DFT results

When Li2PtGa (F-43m) is calculated with PET-OMAD-S (machine-learned potential), the volume per atom is 13 Å3/atom. In the lab, it shows a volume of 13.97 Å³/atom (diffraction).
We ran GGA-PBEsol on orthorhombic Al1 Ga1 Sb2 (Pmn21) and found that its volume per atom is 29 Å3/atom.
When rhombohedral Ge1 In2 O6 Zn1 (R-3) is calculated with SevenNet-l3i5 (machine-learned potential), the volume per atom is 12 Å3/atom.
When cubic In3 N4 Y1 (Pm-3m) is calculated with LDA, the volume per atom is 13 Å3/atom.